- WMoN2 [Pmm2]: SevenNet-0 (machine-learned potential) minimum optical phonon frequency ω_min at the Γ point (imaginary modes negative) 75.83 cm^-1
- ReMg4N4 [P-43m]: MACE-MPA-0 (machine-learned potential) minimum optical phonon frequency ω_min at the Γ point (imaginary modes negative) 91.43 cm^-1
- CdCl2 [R-3m], +1.5% shear strain between [0001] and [1-100]: MACE-MPA-0+D3(BJ) (machine-learned potential) minimum optical phonon frequency ω_min at the Γ point (imaginary modes negative) 119.1 cm^-1
- Cu4CdO5 [Cm]: PET-OMat-S (machine-learned potential) minimum optical phonon frequency ω_min at the Γ point (imaginary modes negative) 59.89 cm^-1
- lead pyrovanadate (Pb2V2O7) [Fd-3m]: PET-MAD-S 1.6 (machine-learned potential) minimum optical phonon frequency ω_min at the Γ point (imaginary modes negative) -337.5 cm^-1
- molybdenum disulfide (MoS2), atomically thin sheet, uniaxial strain of +1.5% in the sheet plane, transverse to the shortest primitive vector, no Poisson relaxation: SevenNet-l3i5 (machine-learned potential) minimum optical phonon frequency ω_min at the Γ point (imaginary modes negative) 243.9 cm^-1
- Ca2SrF6 [P-3m1], (0001) plane strained biaxially by -2.4%: DFT (PBEsol) minimum optical phonon frequency ω_min at the Γ point (imaginary modes negative) 97.38 cm^-1, one-third of the trace of the high-frequency dielectric tensor 2.332
- CrNaSe2 [R-3m], [0001]–[1-100] shear strain: +4.5%: PET-OMat-S (machine-learned potential) minimum optical phonon frequency ω_min at the Γ point (imaginary modes negative) 94.70 cm^-1
- Al10TaW [P312]: PET-OMat-S (machine-learned potential) minimum optical phonon frequency ω_min at the Γ point (imaginary modes negative) 118.6 cm^-1
- Fe2BiScO6 [R3]: CHGNet 0.3.0 (machine-learned potential) minimum optical phonon frequency ω_min at the Γ point (imaginary modes negative) 83.08 cm^-1
- W3TaSe8 [Imm2]: GFN1-xTB (tight binding) minimum optical phonon frequency ω_min at the Γ point (imaginary modes negative) 20.72 cm^-1
- lead fluoride (PbF2), atomically thin sheet: DFT (PBEsol) minimum optical phonon frequency ω_min at the Γ point (imaginary modes negative) 90.59 cm^-1
- CuAsTe2 [R-3m]: SevenNet-0 (machine-learned potential) minimum optical phonon frequency ω_min at the Γ point (imaginary modes negative) -62.64 cm^-1
- NbScSr4O8 [C2/m]: SevenNet-l3i5 (machine-learned potential) minimum optical phonon frequency ω_min at the Γ point (imaginary modes negative) -92.65 cm^-1
- V2HfCo2 [I4/mmm]: MACE-MPA-0 (machine-learned potential) minimum optical phonon frequency ω_min at the Γ point (imaginary modes negative) 99.20 cm^-1
- FeCo2CSn [P4/mmm]: MACE-MPA-0 (machine-learned potential) minimum optical phonon frequency ω_min at the Γ point (imaginary modes negative) 129.6 cm^-1
- β-germanium nitride: DFT (PBE) minimum optical phonon frequency ω_min at the Γ point (imaginary modes negative) 104.6 cm^-1, one-third of the trace of the high-frequency dielectric tensor 5.201, long-wavelength index of refraction (isotropic average) 2.280 [experiment: Ge3N4 (Fd-3m): refractive index = 2.4 (Brillouin scattering combined with laser ultrasonics)]
- NbN [I41md]: PET-OMAD-S+D3(BJ) (machine-learned potential) minimum optical phonon frequency ω_min at the Γ point (imaginary modes negative) 194.6 cm^-1
- TaSe2, sheet, +0.75% uniaxial strain along a shortest lattice vector: MACE-MPA-0 (machine-learned potential) minimum optical phonon frequency ω_min at the Γ point (imaginary modes negative) 127.7 cm^-1
- layered hexagonal scandium nitride: DFT-LDA minimum optical phonon frequency ω_min at the Γ point (imaginary modes negative) 251.7 cm^-1
- PbSnNa2I6 [P4/mmm], pressure: 6 GPa: DFT (PBEsol) minimum optical phonon frequency ω_min at the Γ point (imaginary modes negative) -82.95 cm^-1
- MoWTe4 [Cm], pressure: 4 GPa: PBE+D3(BJ) minimum optical phonon frequency ω_min at the Γ point (imaginary modes negative) 74.23 cm^-1
- titanium nitride (TiN), +0.5% axial strain in the [001] direction: DFT-LDA minimum optical phonon frequency ω_min at the Γ point (imaginary modes negative) 536.0 cm^-1
- CdNa [Pmmn]: MACE-MPA-0 (machine-learned potential) (remark: doubtful: it relaxed to a cell whose proportions differ from the given one's by over 8%) minimum optical phonon frequency ω_min at the Γ point (imaginary modes negative) 28.51 cm^-1
- alpha-sodium hydroxide, -3% axial strain in the [010] direction: DFT (PBE) minimum optical phonon frequency ω_min at the Γ point (imaginary modes negative) -279.2 cm^-1
- niobium oxide diiodide (NbOI2) [C2]: PBE+D3(BJ) minimum optical phonon frequency ω_min at the Γ point (imaginary modes negative) 54.14 cm^-1
- triiron boride (Fe3B) [Cmcm]: PET-OMat-S (machine-learned potential) minimum optical phonon frequency ω_min at the Γ point (imaginary modes negative) 168.6 cm^-1
- CsCl-type TlCa [Pm-3m], [001]–[110] shear strain: +3.38%: DFT (r2SCAN) minimum optical phonon frequency ω_min at the Γ point (imaginary modes negative) 121.5 cm^-1
- Zr2NbTe6 [C2/m]: PET-OMat-S (machine-learned potential) minimum optical phonon frequency ω_min at the Γ point (imaginary modes negative) 50.73 cm^-1
- Ba2AgSb [Fm-3m], +1% biaxial strain in the (110) plane: MACE-MPA-0 (machine-learned potential) minimum optical phonon frequency ω_min at the Γ point (imaginary modes negative) 54.69 cm^-1
- thorium titanate (ThTi2O6) [C2/c], -1% axial strain in the [010] direction: DFT (PBEsol) minimum optical phonon frequency ω_min at the Γ point (imaginary modes negative) 84.07 cm^-1, one-third of the trace of the high-frequency dielectric tensor 5.780, long-wavelength index of refraction (isotropic average) 2.404
- SnHfO4 [P-42_1m]: DFT (PBEsol) minimum optical phonon frequency ω_min at the Γ point (imaginary modes negative) 97.01 cm^-1, one-third of the trace of the high-frequency dielectric tensor 4.588, long-wavelength index of refraction (isotropic average) 2.142, birefringence Δn (ne − no) 0.122